Simulation summary

Compound; Space group; System; Method; Remark; Highest Γ-point phonon frequency [cm-1]; measured
C1 O2; P4_2/mnm, tetragonal; at 3 GPa; rVV10; without LO-TO splitting; 2282; C1 O2 (alpha-C1 O2 (cubic), Pa-3): highest zone-centre phonon = 2344 cm⁻¹ (film, 65 K, infrared transmission spectroscopy)
InPd2SnBi; C2/m; -; MACE-MPA-0 (machine-learned potential); without LO-TO splitting; 164; -